DFT (PBEsol) gives PdCo7 (space group Fmmm) a total magnetic moment per atom of 1.50 Bohr magnetons per atom.
PW91 predicts that FeCo$_{2}$Si (space group Fm$\bar{3}$m) (under biaxial strain of +1% in the (001) plane, other dimensions fixed) has a total magnetic moment per atom of 1.30 Bohr magnetons per atom. When unstrained FeCo2Si (L2_1, Fm-3m) is measured, the saturation moment per atom is 1.5 μB (5 K, bulk, prepared at 1000 C).
r2SCAN+rVV10 gives Fe2W (space group P63/mmc) a total magnetic moment per atom of 1.54 Bohr magnetons per atom.
r2SCAN+rVV10 gives IrCo$_{2}$Ni (space group R$\bar{3}$m) (remark: not the ground state) a total magnetic moment per atom of 1.31 Bohr magnetons per atom.
DFT (PBEsol) gives CuCo (space group P-3m1) (on the lattice of RhCo) a total magnetic moment per atom of 0.00 Bohr magnetons per atom.
DFT (PBE) predicts that Fe$_{5}$Co$_{4}$Ni (space group Cmmm) has a total magnetic moment per atom of 2.12 Bohr magnetons per atom. Experimentally, Fe5Co4Ni (alloy, Im-3m) has a saturation moment per atom of 2.126 μB (300 K, VSM saturation at room temperature).
DFT (PBE) gives Y3Ni13B2 (space group P6/mmm) a total magnetic moment per atom of 0.06 Bohr magnetons per atom. In the lab, Y3Ni13B2 (phase not stated) shows a saturation moment per atom of 0.0139 μB (5 K, in 5 T, weak ferromagnetism).
B3LYP predicts that SrMnBi$_{2}$ (space group I$\bar{4}$m2) (uniaxial [110] strain of +2.25%) has a total magnetic moment per atom of 0.00 Bohr magnetons per atom.
optB88-vdW gives CoCuNi (space group P3m1) a total magnetic moment per atom of 0.68 Bohr magnetons per atom.
hybrid DFT (HSE06) predicts that a two-dimensional crystal of TaVS$_{2}$Se$_{2}$ (constrained to the TaNbS$_{2}$Se$_{2}$ lattice) has a total magnetic moment per atom of 0.31 Bohr magnetons per atom.
DFT (PBEsol) predicts that Co$_{3}$Mn (space group Pm$\bar{3}$m) (remark: doubtful) has a total magnetic moment per atom of 0.31 Bohr magnetons per atom. Experimentally, Co0.75Mn0.25 (alloy, Fm-3m) has a saturation moment per atom of 0.5 μB (magnetisation).
DFT-LDA predicts that FeNi$_{2}$ (space group Cmcm) has a total magnetic moment per atom of 1.32 Bohr magnetons per atom. Experiment gives FeNi2 (alloy, Fm-3m) a saturation moment per atom of 1.444 μB (2 K, SQUID).
DFT (PBE) predicts that VNCl (space group Cmmm) (under 2 GPa pressure) has a total magnetic moment per atom of 0.17 Bohr magnetons per atom.
PBE+U predicts that MgHgCrF6 (space group P4_2nm) has a total magnetic moment per atom of 0.44 Bohr magnetons per atom.
DFT (PBE) gives FeCo$_{2}$NiB$_{2}$ (space group Fmm2) (-1% isotropic strain within the (100) plane) a total magnetic moment per atom of 0.66 Bohr magnetons per atom.
rSCAN predicts that MnFeNi$_{2}$ (space group C2/m) (uniaxial [100] strain of +2%) (remark: not the ground state) has a total magnetic moment per atom of 1.93 Bohr magnetons per atom.
hybrid DFT (HSE06) predicts that ScBi2FeO6 (space group R3) (+1% biaxial strain in the (0001) plane) has a total magnetic moment per atom of 0.50 Bohr magnetons per atom.
r2SCAN+rVV10 predicts that Mg$_{2}$CeLa (space group Fm$\bar{3}$m) has a total magnetic moment per atom of 0.28 Bohr magnetons per atom.
PBE+U predicts that TiVO$_{4}$ (space group I$\bar{4}$m2) (uniaxial [001] strain of -0.5%) has a total magnetic moment per atom of 0.17 Bohr magnetons per atom.
PBE0 predicts that NaSc2FeO6 (space group R-3) has a total magnetic moment per atom of 0.30 Bohr magnetons per atom.
PBE+U predicts that Ba$_{2}$LaNi$_{3}$O$_{7}$ (space group Pmmm) has a total magnetic moment per atom of 0.39 Bohr magnetons per atom.
DFT (r2SCAN) predicts that VSnS$_{4}$ (space group Cmmm) (under 3 GPa pressure) has a total magnetic moment per atom of 0.18 Bohr magnetons per atom.
DFT (PBEsol) gives AgCu$_{3}$Co$_{2}$Sb$_{2}$ (space group R3m) a total magnetic moment per atom of 0.04 Bohr magnetons per atom.
DFT (PBE) predicts that Fe4Co3Ni (space group I4/mmm) (-1.2% biaxial strain in the (100) plane) has a total magnetic moment per atom of 2.12 Bohr magnetons per atom.
DFT (PBE) gives RuPb$_{2}$TaO$_{6}$ (space group Fm$\bar{3}$m) a total magnetic moment per atom of 0.10 Bohr magnetons per atom.
DFT (r2SCAN) predicts that MnGa$_{4}$ (space group Im$\bar{3}$m) (+2.4% isotropic strain within the (001) plane) has a total magnetic moment per atom of 0.00 Bohr magnetons per atom.
DFT (PBE) predicts that La$_{2}$NiTiO$_{6}$ (space group P4/mmm) (under 6 GPa pressure) has a total magnetic moment per atom of 0.07 Bohr magnetons per atom.
DFT (PBE) predicts that Pb2CoMgO4 (space group P4/mmm) has a total magnetic moment per atom of 0.08 Bohr magnetons per atom.
PBE+U predicts that BaMn$_{3}$Cr$_{4}$O$_{12}$ (space group Im$\bar{3}$) has a total magnetic moment per atom of 1.15 Bohr magnetons per atom.
LDA+U predicts that cubic spinel trimanganese tetroxide (space group Fd$\bar{3}$m) has a total magnetic moment per atom of 0.43 Bohr magnetons per atom. Experiment gives Mn3O4 (spinel) a saturation moment per atom of 0.264 μB (4 K).
DFT (r2SCAN) predicts that stannite Cu2MnSnS4 (space group I-42m) has a total magnetic moment per atom of 0.62 Bohr magnetons per atom. In experiments on Cu2MnSnS4 (I-42m), the saturation moment per atom is 0.5875 μB (in a saturating field, 1.4 K, vibrating-sample magnetometry).
DFT (PBEsol) predicts that Sr$_{2}$CdMoS$_{6}$ (space group I4/m) has a total magnetic moment per atom of 0.06 Bohr magnetons per atom.